Relaxed structures from a DFT study of interstitial Mn in TiO2 (I41/amd)

They can include metastable forms and reference structures, such as a clean host or a free molecule. Learned potentials proposed many of the starting structures, and made any amorphous part.

A periodic cell (MnO48Ti24, charge +6, net moment 3 μB), relaxed in HSE06 with forces of up to 0.21 eV/Å left:
73
Lattice="0 0 9.58 -7.5551 7.5551 0 -9.4438 -1.8888 4.79" pbc="T T T"
Ti -3.699 2.859 1.097
Ti -7.371 6.731 1.16
O -9.447 6.294 1.415
O -5.582 2.834 1.642
O -7.617 2.744 3.093
O -11.302 6.679 3.091
O -7.601 6.678 3.089
O -3.788 2.84 3.358
Ti -5.69 -0.918 3.593
Ti -9.466 2.721 3.637
Ti -5.824 2.817 3.647
Ti -9.489 6.716 3.627
O -9.461 0.906 3.979
O -5.609 0.96 3.994
O -1.922 0.991 3.959
O -13.135 4.731 3.996
O -9.441 4.72 3.959
O -5.696 4.703 3.997
O -5.613 -0.946 5.548
O -9.452 2.809 5.5
O -13.143 2.858 5.549
O -9.477 6.638 5.494
O -9.523 -0.94 5.576
O -5.835 2.84 5.581
Ti -9.447 4.725 5.762
Ti -5.704 4.701 5.933
Ti -13.19 4.756 5.934
Ti -9.407 0.919 5.978
Ti -5.655 0.942 5.983
Ti -1.916 0.957 6.005
O -15.056 4.722 6.342
O -7.558 0.877 6.38
O -11.336 0.961 6.449
O -3.774 1.029 6.387
O -11.201 4.732 6.526
O -7.707 4.725 6.533
O -5.651 0.919 7.936
O -1.9 0.852 7.943
O -13.302 4.728 7.948
O -9.396 1.027 7.953
O -5.588 4.74 7.953
Ti -7.489 0.909 8.343
Ti -3.763 0.92 8.346
Ti -11.18 0.973 8.369
Ti -15.213 4.739 8.404
Ti -11.569 4.738 8.351
Ti -7.329 4.701 8.355
O -9.446 4.687 8.679
O -7.568 -0.956 8.794
O -11.487 2.821 8.791
O -7.395 2.825 8.809
O -3.743 2.833 8.808
O -11.434 6.601 8.804
O -7.458 6.591 8.809
O -15.228 4.693 10.332
Mn -9.443 4.702 10.329
O -11.198 0.934 10.385
O -7.585 0.913 10.359
O -3.728 0.957 10.371
O -11.288 4.705 10.411
O -7.599 4.707 10.418
Ti -11.534 2.693 10.728
Ti -7.326 2.679 10.719
Ti -7.631 -0.987 10.77
Ti -11.533 6.737 10.755
O -9.439 3.112 10.985
O -13.29 2.805 11.131
O -9.46 -0.972 11.199
O -5.721 -0.977 11.163
O -11.305 2.773 12.663
O -7.545 -0.945 12.757
Ti -9.444 -0.997 13.128
Ti -13.141 2.863 13.197

A periodic cell (MnO48Ti24, charge +2, net moment 3 μB), relaxed in HSE06 with forces of up to 0.14 eV/Å left:
73
Lattice="0 0 9.58 -7.5551 7.5551 0 -9.4438 -1.8888 4.79" pbc="T T T"
Ti -3.735 2.873 1.191
Ti -7.424 6.721 1.195
O -9.464 6.489 1.501
O -5.64 2.847 1.603
O -7.568 2.768 3.137
O -7.576 6.651 3.125
O -3.778 2.833 3.172
O -11.33 6.672 3.151
Ti -5.687 -0.956 3.607
Ti -9.438 2.757 3.58
Ti -5.653 2.815 3.601
Ti -9.453 6.676 3.58
O -9.448 0.927 3.982
O -5.668 0.939 4.011
O -1.881 0.949 3.984
O -13.177 4.724 3.992
O -9.45 4.714 3.981
O -5.718 4.707 3.999
O -9.427 2.822 5.519
O -9.442 6.607 5.52
O -5.657 -0.951 5.564
O -9.474 -0.921 5.573
O -13.205 2.848 5.554
O -5.685 2.826 5.562
Ti -9.456 4.716 5.853
Ti -5.664 0.936 5.98
Ti -1.908 0.917 5.99
Ti -9.426 0.957 5.989
Ti -13.165 4.732 5.988
Ti -5.697 4.7 5.955
O -15.092 4.723 6.349
O -7.556 0.938 6.395
O -3.778 0.941 6.4
O -11.323 0.982 6.407
O -11.268 4.721 6.385
O -7.595 4.717 6.41
O -5.664 0.931 7.948
O -1.895 0.898 7.947
O -9.435 0.973 7.946
O -13.278 4.704 7.921
O -5.637 4.72 7.935
O -9.38 4.714 8.22
Ti -7.512 4.707 8.327
Ti -7.545 0.934 8.356
Ti -3.782 0.946 8.369
Ti -11.328 0.97 8.361
Ti -15.104 4.715 8.378
Ti -11.337 4.732 8.37
O -7.564 -0.953 8.796
O -11.363 2.808 8.833
O -7.475 2.816 8.815
O -3.771 2.837 8.804
O -11.375 6.636 8.837
O -7.495 6.614 8.812
O -15.136 4.706 10.34
Mn -9.485 4.718 10.332
O -11.326 0.902 10.375
O -7.577 0.916 10.366
O -3.772 0.981 10.385
O -7.609 4.717 10.421
O -11.335 4.717 10.502
Ti -7.602 -0.992 10.763
Ti -11.473 2.704 10.781
Ti -7.427 2.704 10.772
Ti -11.476 6.743 10.787
O -9.449 2.945 11.083
O -9.454 -0.971 11.19
O -5.708 -0.942 11.183
O -13.257 2.819 11.156
O -7.559 -0.955 12.748
O -11.327 2.766 12.72
Ti -9.446 -0.976 13.142
Ti -13.223 2.838 13.182

A periodic cell (MnO48Ti24, charge +1, net moment 2 μB), relaxed in HSE06:
73
Lattice="0 0 9.58 -7.5551 7.5551 0 -9.4438 -1.8888 4.79" pbc="T T T"
Ti -3.747 2.843 1.17
Ti -7.429 6.715 1.209
O -9.417 6.532 1.536
O -5.649 2.856 1.601
O -7.568 2.76 3.141
O -7.546 6.652 3.143
O -3.782 2.822 3.167
O -11.318 6.636 3.179
Ti -5.673 -0.963 3.585
Ti -9.441 2.741 3.577
Ti -5.652 2.813 3.603
Ti -9.455 6.701 3.585
O -9.461 0.925 3.973
O -5.666 0.938 4.008
O -1.873 0.954 3.974
O -13.189 4.73 3.99
O -9.436 4.715 3.972
O -5.707 4.705 3.998
O -9.424 2.815 5.511
O -13.208 2.851 5.549
O -9.44 6.617 5.521
O -5.653 -0.951 5.577
O -9.454 -0.92 5.575
O -5.702 2.826 5.559
Ti -9.452 4.721 5.817
Ti -9.425 0.949 5.993
Ti -5.653 0.923 5.976
Ti -1.9 0.939 6.004
Ti -13.173 4.729 5.984
Ti -5.696 4.697 5.965
O -7.558 0.932 6.395
O -3.781 0.949 6.384
O -11.323 0.981 6.399
O -15.087 4.724 6.354
O -11.257 4.716 6.376
O -7.612 4.714 6.413
O -5.671 0.943 7.944
O -1.903 0.917 7.948
O -9.433 0.967 7.945
O -13.275 4.698 7.915
O -5.649 4.739 7.934
Ti -11.334 0.982 8.35
O -9.389 4.708 8.262
Ti -7.534 4.706 8.335
Ti -7.541 0.932 8.357
Ti -3.783 0.925 8.378
Ti -15.098 4.713 8.395
Ti -11.341 4.729 8.36
O -7.54 -0.946 8.804
O -11.357 2.801 8.814
O -7.476 2.821 8.814
O -3.784 2.855 8.782
O -11.367 6.632 8.79
O -7.513 6.608 8.816
O -3.787 1.006 10.34
O -15.131 4.7 10.346
Mn -9.515 4.759 10.35
O -11.324 0.904 10.362
O -7.588 0.925 10.368
O -7.618 4.721 10.428
O -11.394 4.678 10.481
Ti -7.555 -0.98 10.78
Ti -11.459 2.731 10.784
Ti -7.446 2.724 10.773
Ti -11.401 6.684 10.777
O -9.448 2.953 11.094
O -9.455 -0.975 11.2
O -5.735 -0.934 11.22
O -13.263 2.781 11.158
O -11.33 2.784 12.721
O -7.575 -0.959 12.776
Ti -9.437 -0.991 13.135
Ti -13.232 2.825 13.185
